Calculated properties

With WC, we obtain for ScHfAg intermetallic [Pnma, orthorhombic] a mean density of states in a window of roughly ±0.4 eV centred on EF of 1.034 states/eV per atom.
Calculations on Si5Ge2CSn2 [Cm, monoclinic] with DFT-PBEsol yield a mean density of states in a window of roughly ±0.4 eV centred on EF of 0.089 states/eV per atom and a formation energy referenced to the Cm phases of Si5Ge3Sn2 and Si5C3Sn2 of 27.97 meV per atom.
Calculations on Sn substituting for In in TaCo2In [Fm-3m] (12.5% Sn) with DFT-r2SCAN yield a mean density of states in a window of roughly ±0.4 eV centred on EF of 0.205 states/eV per atom, a spin polarization around the Fermi energy of 69.00 %, a net spin magnetisation per cell of 17 μ_B and a maximum local spin moment of 1.240 μ_B.
Calculations on a neutral O interstitial in Ru3CuAl4 [P4/mmm] (32-atom cell) with DFT-r2SCAN yield a mean density of states in a window of roughly ±0.4 eV centred on EF of 0.389 states/eV per atom.
With OFR2, we obtain for Ti2NbMoFe2 intermetallic [C2/m, monoclinic] a mean density of states in a window of roughly ±0.4 eV centred on EF of 0.996 states/eV per atom.
Calculations on a two-dimensional structure of triniobium octabromide (Nb3Br8) with DFT-HSE06 yield a mean density of states in a window of roughly ±0.4 eV centred on EF of 0.255 states/eV per atom.
With SCAN, we obtain for neutral V_O (site 2 of 2) in iridium aluminum oxide (IrAl2O6) [P4_2/mnm, tetragonal] (36-atom supercell) a mean density of states in a window of roughly ±0.4 eV centred on EF of 0.408 states/eV per atom.
With DFT-PBEsol, we obtain for neutral B_i in vanadium tungsten oxide (VW4O12) [I4/mmm, tetragonal] (34-atom supercell) a mean density of states in a window of roughly ±0.4 eV centred on EF of 0.348 states/eV per atom, a spin polarization around the Fermi energy of 32.29 %, a net spin magnetisation per cell of 5.079 μ_B and a maximum local spin moment of 2.047 μ_B.
Calculations on a neutral Zr interstitial in HfZrC2 [P-3m1] (36-atom cell) with DFT-HSE06 yield a mean density of states in a window of roughly ±0.4 eV centred on EF of 0.163 states/eV per atom.
Calculations on a neutral H interstitial in Mo2Si3C5 [Cm] (30-atom cell) with DFT (LDA) (remark: doubtful: the average over energy may be far from the value at the Fermi level itself, and can even change the other way) yield a mean density of states in a window of roughly ±0.4 eV centred on EF of 0.359 states/eV per atom.
As measured, BaMn2Ge2 (I4/mmm) has an ordered moment of 3.6 μB (for Mn, 2 K, neutron diffraction). Calculations on barium manganese germanide (BaMn2Ge2) [I4/mmm, tetragonal] with DFT-PBEsol yield a mean density of states in a window of roughly ±0.4 eV centred on EF of 0.650 states/eV per atom, a spin polarization around the Fermi energy of -39.02 % and a maximum local spin moment of 2.261 μ_B.
Calculations on neutral V_W (next to 4 Mo and 4 W) in ordered W0.75Mo0.25 [P4/mmm, tetragonal] (32-atom supercell) with DFT-HSE06 yield a mean density of states in a window of roughly ±0.4 eV centred on EF of 0.393 states/eV per atom.